B1 YN by PBEsol -> speed of sound (longitudinal, polycrystalline) 7.596 km s⁻¹, polycrystalline transverse sound velocity 4.668 km s⁻¹, θD^el 630.8 K
ZnI2 (P4_2/nmc), two-dimensional structure, 2-layer by r2SCAN+D3(BJ) -> ionization energy 6.26 eV
WN (P6_3mc), (10-10) facet, t_film = 7.6 Å by PBE -> mean NN distance 1.981 Å, separation of the film's two opposite outermost atomic planes 5.968 Å, shortest interatomic distance d_min 1.925 Å
InAlO3 (R3m), germanium atom occupying an indium lattice site, 14.3% Ge doping by r²SCAN -> a 3.228 Å, cell parameter along the c axis 17.92 Å, avg. dopant–NN distance (6 neighbors) 1.978 Å, relative change in mean atomic volume -1.015 %
OsCoSb4 (P2/m), (110) facet, t_film = 11.3 Å by LDA -> γ_surf 1.16 J/m2
CoPtSi4 (R-3m), neutral platinum self-interstitial, 24-atom supercell, referenced to the pure elements by MACE-MPA-0 (machine-learned potential) -> E_form 1.88 eV
RbKCd2Cl6 (P4/mmm) by MACE-MPA-0 (machine-learned potential) -> mixing energy relative to RbCdCl3 and KCdCl3 in the Pm-3m structure -0.242 meV per atom
GaP (R-3m), (0001) facet, t_film = 19.3 Å by rSCAN -> calculated energy band gap 0.00 eV; vs measured: GaP (F-43m): band gap 2.25 eV (p-type)
Na2PdC2 (P-3m1), rhodium atom occupying a palladium lattice site, sublattice concentration 1/6 by HSE06 -> calculated energy separation between the highest filled and lowest empty states 0.831 eV, total spin moment per cell 1 Bohr magnetons, largest single-site spin moment (m_max) 0.789 Bohr magnetons
B2 AlNi (Pm-3m), zinc atom occupying an aluminum lattice site, sublattice concentration 1/16 by r²SCAN -> DOS within ~0.4 eV of EF 0.443 states/eV per atom
La6Ag2SiGeS14 (P3) by PBEsol -> volume 22.2 Å3/atom
V3B2 (P4/mbm), (100) facet, t_film = 8.6 Å by PBE -> mean NN distance 2.035 Å, separation of the film's two opposite outermost atomic planes 7.469 Å, shortest interatomic distance d_min 1.727 Å
As4Sb4Se5STe6 (P-1) by PBE+D3(BJ) -> average distance d_avg from Se to the 3 nearest atoms 2.770 Å
NiO8ICl (R3), two-dimensional structure, 1-layer slab by LDA (remark: doubtful: it includes the strain energy of another functional's geometry) -> formation enthalpy -0.07 eV atom⁻¹
NiPdGe2 (Pmn21) by MACE-MPA-0 (machine-learned potential) -> formation enthalpy -0.34 eV atom⁻¹
VFeSb (F-43m), (110) surface, 6.1 Å film by PBE (remark: doubtful) -> calculated energy band gap 0.00 eV
GeSiO4 (P-421m), (100) surface, 8.7 Å film by r²SCAN -> ionization energy 8.85 eV
cubic diamond (C), (111) facet, H-terminated 14.4 Å slab by r²SCAN -> ionization energy 3.53 eV
Pd2Pt4Ge3 (Amm2) by PET-MAD-S 1.6 (machine-learned potential) -> volume 15.4 Å3/atom
ZrMoP2 (P-6m2), (11-20) facet, t_film = 8.2 Å by PBE -> DOS within ~0.2 eV of EF 0.649 states/eV per atom
PdSb2 (Pa-3), (001) surface, 9.7 Å film by PBEsol (remark: doubtful: the cells may differ in a second way, such as a distortion that only some of them made, so their differences needn't come from the stated change) -> work function 4.33 eV
TiTa (Cmmm), (010) surface, 13.7 Å film by PET-OMat-S (machine-learned potential) -> γ_surf 1.81 J/m2
WMoSe4 (P-6m2), nitrogen atom occupying a selenium lattice site (next to 3 W), sublattice concentration 1/16 by HSE06 (remark: doubtful) -> total spin moment per cell 0.500 Bohr magnetons, largest single-site spin moment (m_max) 0.130 Bohr magnetons
HfZrCo2Ni2Si4 (C2/m) by SevenNet-l3i5 (machine-learned potential) -> volume 13.6 Å3/atom
InPbTe2 (R-3m), chlorine atom occupying a tellurium lattice site, 25% Cl doping by PBE (remark: doubtful) -> DOS within ~0.4 eV of EF 0.335 states/eV per atom
YCI (C2/m) by r2SCAN+rVV10 -> DOS within ~0.2 eV of EF 0.296 states/eV per atom
RuCoNi (P3m1), (11-20) facet, t_film = 5.2 Å by PBEsol -> DOS within ~0.2 eV of EF 1.730 states/eV per atom, spin polarisation of the electronic states near the Fermi level -22.27 %, largest single-site spin moment (m_max) 1.792 Bohr magnetons
rock-salt CsCl (Fm-3m), Se substituting for Cl, 1 in 16 by PW91 -> total spin moment per cell 1 Bohr magnetons, largest single-site spin moment (m_max) 0.488 Bohr magnetons
HfTiGeSi3 (C2) by SevenNet-l3i5 (machine-learned potential) -> formation enthalpy -0.50 eV atom⁻¹
Hf4Ti3IrSi8 (Pm) by r2SCAN+SOC -> DOS within ~0.4 eV of EF 0.416 states/eV per atom
LiPdAl2 (Fm-3m), silver atom occupying a lithium lattice site, sublattice concentration 1/8 by r²SCAN (remark: doubtful) -> energy of substitution 1.09 eV
HInO2 (Pmn2_1) by PBE -> a 3.336 Å, b lattice parameter 4.651 Å, cell parameter along the c axis 5.373 Å; vs measured: a = 3.27, b = 4.56, c = 5.26 Å (diffraction, on the paper's own axes)